DFT results

Within DFT (PBEsol), a (11-20)-cut slab of CNbTa (≈9-Å-thick layer) is found to have a unit cell dimension a of 4.937 Å, a unit-cell edge length b of 5.374 Å, an average nearest-neighbour interatomic distance of 2.122 Å and a thickness between the outermost atoms of 7.612 Å.
Within DFT (PBE), the point defect W_{V} in Ge₃Ti₃V₂ (space group P6₃/mcm) (1-in-8 replacement) is found to have a near-Fermi-level density of states (DOS, window half-width ≈ 0.4 eV) of 0.766 states/eV per atom.
The neutral point defect V_{N} in LiMgN (space group Pnma) (24-atom supercell) was studied in PBEsol+D3(BJ) (remark: doubtful: the moment doesn't fit the electron count, so bands are partly filled on this k-mesh), where its total spin magnetic moment of the cell equals 0.750 Bohr magnetons and its maximum spin magnetic moment on a single atom equals 0.077 Bohr magnetons.
The point defect Sb_{Mo} (next to 6 S) in MoSSe (space group P-6m2) (1-in-8 replacement) was studied in r²SCAN+rVV10 (remark: doubtful: it includes the strain energy of another functional's geometry), where its substitution energy equals 4.88 eV.
Within DFT (PBEsol), Au₂GeSc₂Sn (space group P-4m2) (remark: doubtful: the gap is so narrow that the bands may be inverted) is found to have an electron effective mass m* of 0.55 mₑ.
Within DFT (PBE), GeSn₃ (space group I-42d) is found to have a near-Fermi-level density of states (DOS, window half-width ≈ 0.4 eV) of 0.519 states/eV per atom and a mixing energy relative to Sn and Ge in the I41/amd structure of 13.90 meV/atom.
The (0 1 0) facet of NiPtSi₂ (space group Pmc2₁) (slab thickness = 11.7 Å) was studied in SevenNet-0 (machine-learned potential), where its specific surface energy equals 1.61 J/m^2.
The (1 1 0) facet of Cu₅Ni (space group P4/mmm) (slab thickness = 7.1 Å) was studied in DFT (PBEsol) (remark: doubtful), where its near-Fermi-level density of states (DOS, window half-width ≈ 0.2 eV) equals 0.512 states/eV per atom.
Within DFT (PBEsol), Y substituting for La in hexagonal La2O3 (space group P-3m1) (1 in 12) is found to have a substitution energy of -0.22 eV.
RuTe₂ (space group Pa-3) was studied in DFT (PBEsol), where its near-Fermi-level density of states (DOS, window half-width ≈ 0.4 eV) equals 0.613 states/eV per atom.
The (0 1 0) facet of Na₂O₄S-V (slab thickness = 4.9 Å) was studied in DFT (PBEsol), where its specific surface energy equals 0.29 J/m^2.
O₇P₂V (space group P2₁) was studied in DFT (r2SCAN), where its formation energy per atom equals -2.43 eV per atom.
Within DFT (PBE), IrCo (space group R-3m) (remark: not the ground state) is found to have a unit cell dimension a of 2.665 Å, a c of 12.61 Å, a ρ of 16.14 g/cm^3, an average nearest-neighbour interatomic distance of 2.604 Å and a shortest nearest-neighbor distance of 2.604 Å.
BaSn₃ (space group P6₃/mmc) was studied in DFT (PBEsol), where its calculated bandgap energy equals 0.00 eV. In the lab, it shows a band gap of 0 eV (metallic, no gap).
Within PBE0@PBE, a 2D slab of BiSbSe₂Te (space group C2/m) (1-layer) is found to have a calculated minimum direct band gap of 2.255 eV. As measured, bulk BiSbSe2Te (tetradymite solid solution, R-3m) has a band gap of 0.3 eV (77 K, scanning tunneling spectroscopy).
Within PBEsol+D3, the (11-20) surface of wurtzite GaSb (space group P63mc) (10.8 Å film) is found to have a calculated minimum direct band gap of 1.104 eV. As measured, GaSb (P63mc) has a band gap of 0.84 eV (nanostructure, monochromated valence EELS onset).